[r2SCAN] Na2PbCdO4 (C2/m): net magnetic moment = 0.00 μB/atom
[r2SCAN] Y₄IrGa₁₂ intermetallic (Im3̄m, no. 229): volume = 18.4 Å³/atom
[r2SCAN+D4] HgPtO2 (P21/c), no spin: calculated band gap = 0.84 eV
[PBE] LaBiSe₃ (lanthanum bismuth selenide) (R3m, no. 160): calculated band gap = 1.20 eV
[r2SCAN] La₂CdAl₃ intermetallic (P6₃/mmc, no. 194): density = 5.63 g/cm³, energy above competing phases = 29 meV/atom, cohesive energy = 3.77 eV/atom, states at Fermi level = 0.38 per eV per atom
[PBE] BeMn(OH)₄ (P2₁, no. 4): density = 2.29 g/cm³, energy above competing phases = 50 meV/atom, cohesive energy = 4.33 eV/atom
[r2SCAN+U] CdFeF₄ (cadmium iron fluoride) (I4/mcm, no. 140): volume = 12.3 Å³/atom
[r2SCAN+rVV10] RbSrCl3 (Pnma): density = 2.84 g/cm³, energy above competing phases = 33 meV/atom, cohesive energy = 4.00 eV/atom
[HSE06] CdCl2-type CoCl₂ (R3̄m, no. 166): calculated band gap = 4.16 eV; vs measured: optical gap = 3.35 eV (single crystal, charge-transfer absorption edge)
[r2SCAN+U] Cs₅Co₂O₆(O₂) (C2/m, no. 12): volume = 22.5 Å³/atom
[r2SCAN+U] BaFeO₃ (barium iron oxide) (C2/m, no. 12): largest atomic moment = 1.90 μB, magnetisation = 0.00 T, lead of parallel spins over the best other order = -1 meV per magnetic atom; vs measured: BaFeO3 (cubic perovskite, Pm-3m): saturation moment per atom = 0.7 μB (powder, in a saturating field, magnetisation)
[r2SCAN+U+rVV10] Co₂TiO₄ (cobalt titanium oxide) (R3m, no. 160): density = 5.08 g/cm³, energy above competing phases = 43 meV/atom; vs measured: Co2TiO4 (Fd-3m): density = 5.1 g/cm³